Simulation summary

3R-CaSi2, biaxially strained by -1.2% in the (0001) plane by DFT-r2SCAN (remark: doubtful) => mean density of states in a window of roughly ±0.4 eV centred on E_F 0.169 states/eV per atom
RuNiGe2(110) slab [No. 123], 6.4 Å slab by revPBE => mean density of states in a window of roughly ±0.2 eV centred on E_F 0.612 states/eV per atom
SnGe2SeTe2 [No. 156] by DFT-PBEsol => mean atomic volume 26.2 Å³/atom
orthorhombic GeS [No. 62] by rVV10 => mean atomic volume 22.2 Å³/atom; vs observed: volume 20.48 Å³/atom (diffraction)
Mg2TiGeO6 [No. 146], neutral antisite magnesium on the titanium sublattice (Mg_Ti), pure-element reservoirs, 40-atom supercell by DFT-r2SCAN (remark: doubtful: it includes the strain energy of another functional's geometry) => defect formation energy 7.00 eV
MgCdZn2O4 [No. 6] by DFT-PBE => calculated widest band gap in the vicinity of the Fermi level 0.796 eV, calculated HOMO-LUMO gap 0.796 eV
TiMoS4 [No. 187], sulfur-site nitrogen (N_S) (next to 3 Ti), 1 out of 16 by PBE+D3(BJ) (remark: doubtful: the average over energy may be far from the value at the Fermi level itself, and can even change the other way) => mean density of states in a window of roughly ±0.4 eV centred on E_F 0.194 states/eV per atom
CdMgZn2Se2Te2 [Cmm2], neutral Zn vacancy, 32-atom cell, from the pure elements by revPBE (remark: doubtful: it includes the strain energy of another functional's geometry) => defect formation energy 2.60 eV
2H-AuAlO2 [P63/mmc], Si substituting for Al, 1 in 8 by PBE+rVV10L => calculated HOMO-LUMO gap 0.000 eV
cubic CdS(110) slab [No. 216], 6.3 Å slab by rSCAN (remark: doubtful: it includes the strain energy of another functional's geometry) => surface energy σ 0.48 J m-2
NbNO(110) slab [No. 109], 7.0 Å slab by MACE-MPA-0 (machine-learned potential) => surface energy σ 1.24 J m-2
HfTe2, neutral Te vacancy in a sheet, 36-atom cell by DFT-PBEsol => thickness excluding van der Waals radii 3.778 Å, average displacement of first-nearest-neighbor atoms away from the defect site 0.400 Å, largest host-atom relaxation distance 0.402 Å